Computed values

* GaAlTe2 in P-6m2: SCAN+rVV10 V/N 30.9 Å3/atom
* La2Ru3CoPb4 in P-4m2: PET-OMat-S (machine-learned potential) V/N 23.8 Å3/atom
* Cu4LiAl in C2/m, uniaxial strain ∥ [001]: +1%: HSE06 hybrid DFT V/N 12.6 Å3/atom
* In2B2PAs3 in Cm, +1.5% biaxial strain parallel to (010): DFT (PBEsol) V/N 19.7 Å3/atom
* C10H10Au2Cl2N2O2 in P-1: r2SCAN+D3(BJ) V/N 12.5 Å3/atom [experiment: volume 12.81 Å³/atom (150 K, diffraction)]
* Cu5SnSi in P4/mmm, uniaxial strain ∥ [110]: -2%: DFT (PBEsol) V/N 13.7 Å3/atom
* ordered In0.625Ga0.375N in C2/m: SevenNet-l3i5 (machine-learned potential) V/N 11.9 Å3/atom
* C10H4Cl2N4Se4 in P21/c: r2SCAN+D3(BJ)-ATM V/N 14.7 Å3/atom